Ba2HfSTe2Se (space group Immm) | DFT (LDA) | calculated lowest direct bandgap 0.204 eV
Ag3HfF7 (space group Cm), uniaxial strain ε = +2.4% along [100] | mBJ | calculated lowest direct bandgap 3.822 eV
CsLiZrF6 (space group P312), (0001) in-plane biaxial strain of +1.5% | evGW0@r2SCAN | calculated lowest direct bandgap 11.10 eV
Ba3ZnAs2O (space group P4/mmm), at 2 gigapascals | PBE0 | calculated lowest direct bandgap 1.742 eV | median energy of optical excitations 5.757 eV
Cu2HgGeSeS2Te (space group Cm) | hybrid DFT (HSE06) | calculated lowest direct bandgap 0.769 eV
RaSrSTe (space group R3m) | DFT (PBEsol) | calculated lowest direct bandgap 2.000 eV
CuBSSe (space group Cc), -0.8% biaxial strain in the (100) plane | DFT (LDA) | calculated lowest direct bandgap 1.316 eV
GeF4 (space group C2/c), (010) in-plane biaxial strain of +2% | rVV10 | calculated lowest direct bandgap 5.104 eV
La2ZrN2Se2 (space group I4/mmm) | DFT (PBEsol) | calculated lowest direct bandgap 0.438 eV
YPO4 (space group P6_222) | hybrid DFT (HSE06) | calculated lowest direct bandgap 6.302 eV [observed: YPO4 (I41/amd): optical gap = 8.55 eV (powder, 7 K, exciton peak in VUV luminescence excitation spectrum)]
C14H12O8S4 (space group P-1), uniaxial strain ε = +2.4% along [100] | DFT (r2SCAN) | calculated lowest direct bandgap 0.980 eV
KRbLa2O4 (space group P-6m2) | LDA (VWN) | calculated lowest direct bandgap 3.604 eV
In4Ga3P3As4 (space group R3m), at 3 gigapascals | DFT (PBEsol) (remark: doubtful: the gap is so narrow that the bands may be crossed or inverted) | calculated lowest direct bandgap 0.100 eV
Cu4Cd2SnSiS2Se6 (space group Cm), uniaxial strain ε = +1% along [001] | r2SCAN0 | calculated lowest direct bandgap 2.104 eV
ordered In0.8Ga0.2As (space group I-4) | PBE0 | calculated lowest direct bandgap 1.047 eV [observed: In0.8Ga0.2As (alloy, zinc blende, F-43m): band gap = 0.55 eV (film, 77 K, photoluminescence)]
Ga3Al2AsNP3 (space group C222_1), (001) in-plane biaxial strain of +1.5% | hybrid DFT (HSE06) | calculated lowest direct bandgap 1.840 eV